formula  space group  system  measured  theory  computed smallest valence-to-conduction band gap at the same k-point [eV]
wurtzite cadmium(II) telluride  P63mc  -0.8% biaxial strain in the (10-10) plane  CdTe (P63mc): band gap 1.47 eV (film, UV-Vis absorption)  r²SCAN  1.213
CdI2-type hafnium(IV) sulfide  -  +2% uniaxial strain along [0001], other dimensions held  -  vdW-DF-C09  1.741
Al4As4InN  Imm2  on the lattice of GaAl4NAs4  -  HSE06  1.169
Ge2H7N3O2  P-1  -  -  DD-PBE0  6.363
Pb7Se3Te4  R-3m  +1.6% uniaxial strain along [0001], other dimensions held  -  r²SCAN  0.952
Hg2Cd2SeTe3  P3m1  -  -  PBE0  0.933
CaCl6Ti  R-3  -  -  PBEsol  2.098
S2Se4TiZr2  P3m1  +2% biaxial strain in the (0001) plane  -  HSE06+D3(BJ)  0.954